Task: estimate the r2SCAN result for Zn on the Cd site (ZnCd) in monoclinic CdCu2SiS2Se2 in C2 (1 of 4 replaced).
Answer: a-axis lattice constant 11.92 Å, unit-cell parameter b 5.532 Å, cell length c 5.542 Å, ⟨dNN⟩ (dopant site, 4-fold coordination) 2.463 Å and relative change in mean atomic volume -1.444 %

Q: What does HSE06 give for monoclinic SiC3N4 in Pm?
A: The volume is 7.4 Å³/atom.

Task: estimate the r2SCAN result for the (110) surface of tetragonal Ti4HfC2N3 in I4mm (6.5 Å thin film).
Answer: avg. NN distance rNN 2.090 Å, distance between the top and bottom atomic planes of the slab 4.475 Å and shortest nearest-neighbor distance 1.984 Å

Task: estimate the SevenNet-0 (machine-learned potential) result for the (010) surface of Zr2TiRuN4 in P21/m (6.4 Å film).
Answer: surface energy γ 1.38 J/m2

Q: What does PBEsol give for Sn substituting for Ga (11-fold site) in TiIrGa5 in P4/mmm (1 in 20)?
A: The average DOS within approximately ±0.4 eV of the Fermi level is 0.434 states/eV per atom.

Q: What does r²SCAN+SOC give for the (100) surface of tetragonal GaZnTiHf in I-4m2 (8.2 Å thin film)?
A: The average DOS within approximately ±0.2 eV of the Fermi level is 1.000 states/eV per atom.

Q: What does LDA give for the (100) surface of orthorhombic Na2KP in Pmmn (9.8 Å thin film) (remark: doubtful: it includes the strain energy of another functional's geometry)?
A: The surface energy γ is 0.47 J/m2.

Q: What does HISS give for the (110) surface of Gd2AgZn in P4/mmm (5.1 Å film)?
A: The computed band gap Eg is 0.00 eV.

Q: What does r2SCAN give for N substituting for O (3-fold site) in BaHfV2O8 in P-3m1 (4.17% N)?
A: The computed widest DOS gap near the Fermi level EF is 1.621 eV and the computed energy gap between occupied and unoccupied states is 1.157 eV.

Q: What does HSE06 give for tetragonal GaAg2BS4 in I-4?
A: The E_f is -0.49 eV atom⁻¹.

Task: estimate the r2SCAN result for Hf2Zr6ON in Fm-3m.
Answer: incompressibility 138 GPa

Task: estimate the PBEsol result for Pt on the Nb site (PtNb) (11-fold site) in orthorhombic pentaniobium trisilicide in Fmmm (1 of 20 replaced) (remark: doubtful).
Answer: ΔE_sub 1.12 eV

Q: What does r2SCAN give for the (111) surface of β-cobalt (8.0 Å thin film)?
A: The computed band gap Eg is 0.00 eV.
When bulk Co (A1, Fm-3m) is measured, the band gap is 0 eV (metallic, no gap).

Q: What does PET-OMat-S (machine-learned potential) give for monoclinic Pt2Pd3Mn in C2 (remark: not the ground state)?
A: The volume is 15.1 Å³/atom.

Q: What does MACE-MPA-0 (machine-learned potential) give for trigonal CaGeSeO6 in P312?
A: The incompressibility is 114 GPa.

Q: What does HISS give for the (100) surface of monoclinic NiPd2F8 in C2/m (4.5 Å thin film) (remark: not the ground state)?
A: The largest local magnetic moment (spin contribution) is 0.953 Bohr magnetons.

Task: estimate the PBEsol result for orthorhombic Al2GeO5 in Cmcm.
Answer: min. optical phonon freq. at Γ (imag. as negative) 154.5 cm-1, mean electronic dielectric constant ε∞ 3.411 and mean long-wavelength refractive index 1.847

Task: estimate the LDA+U result for C substituting for N in Co3N in P6322 (1 in 6).
Answer: average DOS within approximately ±0.4 eV of the Fermi level 0.331 states/eV per atom, DOS spin polarization near EF 6.73 %, net μ_spin per cell 25.74 Bohr magnetons and largest local magnetic moment (spin contribution) 1.521 Bohr magnetons

Q: What does PBEsol give for neutral In on the Ti site (InTi) in hexagonal In3Rh2Ti3 in P-62m (24-site supercell, all Δμ = 0 relative to the elemental phases)?
A: The E_f is 1.30 eV.

Task: estimate the PBEsol result for Zr on the Ti site (ZrTi) in tetragonal Ti2Te in I4/mmm (1 of 18 replaced).
Answer: ΔE_sub 0.14 eV

Task: estimate the HSE06 result for GaAl5P6 in R3.
Answer: computed widest DOS gap near the Fermi level EF 2.553 eV and computed energy gap between occupied and unoccupied states 2.553 eV

Task: estimate the HSE06 result for the (100) surface of YSc2Sb3 in I4/mmm (6.3 Å film).
Answer: computed band gap Eg 0.00 eV

Q: What does HSE06 give for neutral S on the Mo site (SMo) (site 2 of 3) in hexagonal ordered MoS0.5Te1.5 in P-6m2 (36 atoms per supercell) (remark: doubtful)?
A: The net μ_spin per cell is 0.500 Bohr magnetons and the largest local magnetic moment (spin contribution) is 0.270 Bohr magnetons.

Task: estimate the HSE06 result for monoclinic VTi2WC4 in C2/m.
Answer: computed band gap Eg 0.00 eV

Q: What does BEEF-vdW give for the (100) surface of monoclinic Nb2Zr3N5 in C2/m (13.8 Å thin film) (remark: doubtful: it includes the strain energy of another functional's geometry)?
A: The surface energy γ is 2.46 J/m2.

Task: estimate the AM05 result for Cd on the Tl site (CdTl) in orthorhombic HgTlCl3 in Pnma (1 of 8 replaced).
Answer: computed widest DOS gap near the Fermi level EF 1.900 eV and computed energy gap between occupied and unoccupied states 0.000 eV
Experimentally, undoped HgTlCl3 (Pnma) has a band gap of 2.74 eV (single crystal, 292 K, optical absorption edge).

Task: estimate the r2SCAN result for a neutral vacancy on the Sc sublattice (VSc) in tetragonal BiCu2Sc2 in P4/mbm (30 atoms per supercell).
Answer: average DOS within approximately ±0.4 eV of the Fermi level 0.585 states/eV per atom

Task: estimate the r²SCAN+rVV10 result for a neutral He interstitial (He(i)) in orthorhombic SnTi3C in Cmcm (30 atoms per supercell).
Answer: average DOS within approximately ±0.4 eV of the Fermi level 0.597 states/eV per atom

Q: What does r²SCAN+rVV10 give for a neutral Mo vacancy in YMoN3 in Ama2 (30-atom cell)?
A: The net μ_spin per cell is 2 Bohr magnetons and the largest local magnetic moment (spin contribution) is 0.460 Bohr magnetons.

Q: What does MACE-MPA-0 (machine-learned potential) give for the (11-20) surface of trigonal Ni3Co4Ir in P3m1 (5.1 Å thin film)?
A: The surface energy γ is 2.44 J/m2.

Task: estimate the mBEEF result for the (001) surface of Ti6CN2 in P42/mnm (9.1 Å film) (remark: doubtful: it includes the strain energy of another functional's geometry).
Answer: surface energy γ 2.67 J/m2

Task: estimate the MACE-MPA-0 (machine-learned potential) result for Sc substituting for Pt in L12 PtNi3 in Pm-3m (1 in 8).
Answer: ΔE_sub -0.95 eV